First-principles data

| Compound | Symmetry | Method | Volume [Å³/atom] | measured |
|---|---|---|---|---|
| scandium(III) telluride (Sc2Te3) | #148 | r2SCAN | 30.6 | Sc2Te3 (Fddd): volume 29.41 Å³/atom (298 K, diffraction) |
| Sc6Ta3C6S2Br | P-3m1 | PBEsol | 13.5 | - |
| NbNpC2 | #166 | r2SCAN | 13.1 | - |
| Ni6Bi4O19 | #197 | r2SCAN | 10.7 | - |
| Cd11Hg5P32 | #1 | r2SCAN+rVV10 | 23.1 | - |
| Mo3Hg2I5Br3 | #2 | r2SCAN+rVV10 | 31.7 | - |
| Nb4TiS4 | #166 | r2SCAN | 15.8 | - |
| Fe8Y23SbO48 | #1 | r2SCAN+U | 13.4 | - |
| Ga3ZnHf2 | #65 | r2SCAN | 17.0 | - |
| BeZnTe2 | #33 | r2SCAN+rVV10 | 25.1 | - |
| Nb7TaO20 | #71 | r2SCAN | 14.2 | - |
| ZrVZn4 | P63mc | r2SCAN | 15.3 | - |
| Zr4SiC3 | P63/mmc | r2SCAN | 14.7 | - |
| Ni12WGe3 | #229 | PBEsol | 11.1 | - |
| Cd2Cu4MnTi6 | #139 | r2SCAN | 15.1 | - |
| Fe14Sr12O33 | #82 | r2SCAN+U | 17.5 | - |